Computed values

Formula	Symmetry	Case	Theory	Remark	Result	experiment
NiGa2Se4	P-3m1	-	r2SCAN+rVV10	-	density ρ 5.42 g/cm^3; energy above the lowest-energy combination of other phases -12 meV per atom; energy of cohesion 3.72 eV/atom	-
double perovskite Sr2NiWO6	No. 87	(0 0 1) face	r2SCAN+U+rVV10	-	surface formation energy 1.54 J m-2	-
Zn16Ti7SnO32	No. 12	-	r2SCANh	-	formation enthalpy -2.29 eV/atom	-
Pd5SnP	No. 123	-	r²SCAN	-	net magnetic moment μ 0.00 μB/atom	-
Ac2HgS4	No. 122	-	r²SCAN	-	elastic shear modulus 16 GPa; elastic modulus (E) 43 GPa	-
CsPtGe	Cmce	-	r²SCAN	-	atomic volume 32.9 A^3/atom	-
Gd2OSeF2	No. 176	-	r2SCAN+U ΔSCF, scaled to measurement	-	estimated energy of the first Ce³⁺ 4f–5d absorption band 2.47 eV	-
EuLu2O4	Pnma	-	r²SCAN	-	atomic volume 13.8 A^3/atom	-
EuMoO4	No. 88	-	r2SCAN+U+rVV10	-	compression modulus 82 GPa	-
Pd32N	No. 215	non-spin-polarized	r²SCAN	-	atomic volume 14.8 A^3/atom	-
La3Ir2Cu	No. 62	(0 0 1) face	RPBE	-	DFT-RPBE adsorption energy E_ad of molecularly adsorbed N2 -0.46 eV	-
beta-ZrNBr	-	-	r2SCAN+D4	-	formation enthalpy -1.95 eV/atom	-
W2Mo3	I4/mmm	-	r²SCAN	-	elastic shear modulus 141 GPa; elastic modulus (E) 364 GPa	-
CdAsS3	C2/m	-	r2SCAN+rVV10	-	density ρ 4.09 g/cm^3; energy above the lowest-energy combination of other phases 60 meV per atom; energy of cohesion 3.06 eV/atom	-
TiNbO4	No. 65	(1 0 0) face, slab: large	RPBE	-	CO adsorption energy using the revised PBE functional of Hammer, Hansen and Nørskov -0.16 eV	-
TlBi3O4Cl2	No. 123	-	HSE	-	calculated E_g^dir 2.49 eV	-
Na2FeCl4	No. 55	-	r2SCAN+U+rVV10	-	elastic shear modulus 16 GPa; elastic modulus (E) 41 GPa	-
gamma-Si3N4	Fd-3m	-	HSE06 with spin-orbit coupling where it matters, over all directions	-	electron effective mass 0.40 mₑ	Si3N4 (amorphous): electron mass = 0.5 m_e (film, approximate value)
HgCd2Te2Se	No. 36	-	HSE	-	calculated bandgap energy 1.01 eV	-
Ba2VO4	I4/mmm	(001) surface	r2SCAN+U	-	anion-site hydrogen adsorption energy ΔE_ads -0.06 eV	-
stillwellite-type LaGeBO5	No. 144	-	HSE	-	formation enthalpy -2.67 eV/atom	-
YTa3O9	P21/m	neutral Ta vacancy, Ta-rich	r²SCAN	-	formation energy 14.80 eV	-
tetragonal DyNbO4	-	-	HSE	4f levels left out	calculated bandgap energy 5.45 eV	DyNbO4 (monoclinic fergusonite, C2/c): band gap = 4.93 eV (powder, UV-vis diffuse reflectance)
cubic ZrN	-	-	r²SCAN	-	elongation of the Wulff polyhedron 1; particle flatness (Wulff model) 1; fraction of the Wulff shape covered by the predominant {hkl} family 92.6 %; area-weighted mean surface energy from the Wulff construction 1.62 J m-2; E_form (5 nm NP) -1.759 eV/atom; sphericity of the equilibrium crystal shape 0.82	-